DFT results

According to DD-RSH-CAM, delafossite GaCuO2 has a calculated band gap energy Eg from DD-RSH-CAM of 3.26 eV. As measured, it has a band gap of 2.55 eV (powder, optical absorption).
According to DD-RSH-CAM, ilmenite-type KSbO3 (atoms: as cut) has a calculated band gap energy Eg from DD-RSH-CAM of 6.50 eV.
According to DD-RSH-CAM, InZnIO6 (P321, No. 150) has a calculated band gap energy Eg from DD-RSH-CAM of 4.84 eV.
According to DD-RSH-CAM, Pb2OS (P4/nmm, No. 129) has a calculated band gap energy Eg from DD-RSH-CAM of 2.17 eV.
According to DD-RSH-CAM, HfZrO8Te2 (P21, No. 4) has a calculated band gap energy Eg from DD-RSH-CAM of 5.82 eV.
According to DD-RSH-CAM, PbZrSi2O8 (Pmma) has a calculated band gap energy Eg from DD-RSH-CAM of 4.28 eV.
At the DD-RSH-CAM level, orthorhombic BeSiN2 shows a calculated band gap energy Eg from DD-RSH-CAM of 7.49 eV.
At the DD-RSH-CAM level, BeTe (F-43m) shows a calculated band gap energy Eg from DD-RSH-CAM of 2.91 eV. When it is measured, the band gap is 2.8 eV (zinc blende, 300 K, indirect, optical reflection).
According to DD-RSH-CAM, CdTlAsS3 (Cmce, No. 64) has a calculated band gap energy Eg from DD-RSH-CAM of 2.64 eV.